Task: estimate the r²SCAN result for BiMoO₄ (space group P2₁/c).
Answer: volume 13.8 A^3/atom

Measurements on Zn2Te3O8 (C2/c) find a volume of 14.82 Å³/atom (diffraction).
Q: What does r²SCAN+rVV10 give for Zn₂Te₃O₈ (space group C2/c)?
A: The volume is 14.4 A^3/atom.

Q: What does r²SCAN give for ThMn₂Co₃ (space group P6/mmm)?
A: The volume is 15.2 A^3/atom.

Task: estimate the r²SCAN result for KIrSe2 (space group R-3m).
Answer: volume 22.9 A^3/atom

Task: estimate the r²SCAN+rVV10 result for ThHf2N4 (space group Cmcm).
Answer: volume 13.2 A^3/atom

As measured, Rb2WO4 (C2/m) has a volume of 20.38 Å³/atom (diffraction).
Q: What does r²SCAN give for Rb₂WO₄ (space group C2/m)?
A: The volume is 20.4 A^3/atom.

Experimentally, Y2WO6 (P212121) has a volume of 13.01 Å³/atom (diffraction).
Task: estimate the r²SCAN result for monoclinic Y₂WO₆.
Answer: volume 12.4 A^3/atom

Task: estimate the r²SCAN+U result for Mn₂V₃O₈ (space group C2/m).
Answer: volume 11.0 A^3/atom

Task: estimate the r²SCAN result for Y₂Ti₂Co₁₅ (space group R3̄m).
Answer: volume 13.0 A^3/atom

Q: What does r²SCAN give for PbTaS₂ (space group P6̄m2)?
A: The volume is 20.9 A^3/atom.

Q: What does r²SCAN+rVV10 give for Sc2MgO (space group P63/mmc)?
A: The volume is 17.3 A^3/atom.

Task: estimate the r²SCAN result for Nb3P (space group P42/n).
Answer: volume 16.4 A^3/atom

Q: What does r²SCAN give for AgCd₂AlS₄ (space group I4̄2m)?
A: The volume is 23.3 A^3/atom.

Q: What does r²SCAN give for CaAl₂SiN₄ (space group I4̄2m)?
A: The volume is 11.1 A^3/atom.

Q: What does r²SCANh give for zinc-blende MgSe?
A: The volume is 26.3 A^3/atom.

Q: What does r²SCAN give for NiZnSb (space group F-43m)?
A: The volume is 17.0 A^3/atom.